Simulation summary

Rn [P6$_{3}$/mmc]
functional: r2SCAN+rVV10
ΔE vs. FCC: -0.03 meV/atom

AsCu$_{3}$Se$_{4}$ [P$\bar{4}$3m], -1% uniaxial strain parallel to [001]
functional: r2SCAN
mean atomic volume: 21.4 A^3/atom

Ag$_{4}$Ni [Immm]
functional: PBEsol
wavenumber of the lowest-lying optical phonon at the Brillouin zone centre (negative if imaginary): 68.35 cm^-1

Br$_{2}$NbS [C2]
functional: HSE06+D3
remark: doubtful
harmonic mean of the directional hole effective masses: 7.408 m_e

Co9 Cu1 Nb1 W1 [R3m, rhombohedral]
functional: PBEsol
C$_{13}$: 152.1 GPa
C$_{33}$: 447.5 GPa
C$_{44}$: 95.26 GPa
maximum local spin moment: 1.300 μB
VRH Poisson's ratio: 0.311
aggregate compressional wave velocity V$_{P}$: 6.081 km s⁻¹

Al4Zr2C5 [R-3m], +0.75% biaxial strain in the (10-10) plane
functional: MACE-MPA-0 (machine-learned potential)
mean atomic volume: 12.3 A^3/atom
measured: unstrained Al4Zr2C5 (R3m): volume = 11.86 Å³/atom (diffraction)

Ir$_{7}$Ni [Fm$\bar{3}$m], +3% uniaxial strain parallel to [110]
functional: PBEsol+DMFT
maximum PM-phase persistent d-shell moment: 0.329 μB
maximum short-time (τ = 0) d-shell moment: 1.040 μB
QP mass enhancement: 1.194

Cu$_{4}$Ge$_{2}$HgS$_{2}$Se$_{6}$Zn [Cm], -1.5% biaxial strain parallel to (001)
functional: PBEsol
calculated VBM–CBM gap: 0.00 eV

Al$_{4}$GaN$_{2}$P$_{3}$ [R3m], -1.6% biaxial strain parallel to (10$\bar{1}$0)
functional: BEEF-vdW
E(ε) − E(0): 5.496 meV/atom
mean in-plane stress (negative in compression): -3.307 GPa

W6Cu7 [R-3m]
functional: PBEsol
mean atomic volume: 13.1 A^3/atom

C$_{4}$H$_{10}$O [P1], 6 GPa
functional: rVV10
remark: without LO-TO splitting
highest Γ-point phonon frequency: 3133 cm^-1

Mn$_{4}$Pt$_{3}$ [R3], 20 GPa
functional: PBEsol
remark: not the ground state; doubtful: the cells may be in different spin or electronic states, so their differences needn't come from the stated change
cell parameter a: 6.744 Å
lattice constant c: 6.268 Å
crystallographic density D$_{x}$: 16.24 g/cm³
average nearest-neighbor distance: 2.424 Å
shortest bond length from Pt to its first coordination sphere: 2.487 Å
longest center-to-vertex distance in the Pt coordination polyhedron: 2.701 Å

C$_{7}$H$_{6}$FN$_{3}$O$_{4}$S$_{2}$ [P1], ε$_{biax}$ = +2.4% in the (001) plane, all other strains zero
functional: optB88-vdW
remark: doubtful
electron effective mass m*: 8.54 m_e

Cd$_{2}$Hg$_{3}$S$_{5}$ [R$\bar{3}$m]
functional: HSE06
remark: doubtful
DOS within ~0.2 eV of E$_{F}$: 0.224 states/eV per atom

Bi$_{2}$Ca$_{2}$O$_{7}$ [C2/m]
functional: PBEsol
calculated E$_{g}$ (direct): 1.072 eV

Li$_{8}$O$_{8}$PbSn [Amm2]
functional: GW (G0W0 from HSE06)
calculated E$_{g}$ (direct): 4.716 eV